Benchmark for Bi7O5F11 (C2)

### Highest zone-center phonon (calculated without LO-TO splitting)
| source | value | notes |
|---|---|---|
| experiment | 595 cm⁻¹ | Raman spectroscopy |
| DFT-r2SCAN | 595 cm⁻¹ | calculated |

### Volume
| source | value | notes |
|---|---|---|
| experiment | 14.85 Å³/atom | 293 K, diffraction |
| DFT (LDA) | 14.11 Å³/atom | calculated |
| optB86b-vdW | 14.95 Å³/atom | calculated |
| DFT-r2SCAN | 14.89 Å³/atom | calculated |
| DFT-PBE | 15.65 Å³/atom | calculated |
| r2SCANh | 14.81 Å³/atom | calculated |
| revPBE+D3 | 15.2 Å³/atom | calculated |
| vdW-DF3-opt2 | 14.93 Å³/atom | calculated |
| HSEsol | 14.55 Å³/atom | calculated |
| DFT-PBEsol | 14.79 Å³/atom | calculated |
| SevenNet-l3i5 (machine-learned potential) | 15.44 Å³/atom | calculated |
| LAK | 15.34 Å³/atom | calculated |
| r2SCAN+rVV10 | 14.56 Å³/atom | calculated |
| MS2 | 14.82 Å³/atom | calculated |
| PBE+D3 | 15.11 Å³/atom | calculated |

### Band gap
| source | value | notes |
|---|---|---|
| experiment | 4.05 eV | UV-vis diffuse reflectance |
| HLE17, on the r2SCAN structure | 4.79 eV | calculated |
| DFT-PBE | 3.92 eV | calculated |
| AM05 | 4.00 eV | calculated |
| BLYP | 3.87 eV | calculated |
| DFT-r2SCAN | 4.53 eV | calculated |
| LC-ωPBE, on the r2SCAN structure | 10.39 eV | calculated |
| TASK, on the r2SCAN structure | 5.61 eV | calculated |
| GW (G₀W₀@r2SCAN) | 6.03 eV | calculated |
| r2SCAN-L | 4.17 eV | calculated |
| GLLB-SC, on the r2SCAN structure | 6.62 eV | calculated |
| DFT (LDA) | 3.91 eV | calculated |
| DFT-HSE06 | 5.31 eV | calculated |
| vdW-DF3-opt2 | 3.90 eV | calculated |
| DFT-PBEsol | 3.90 eV | calculated |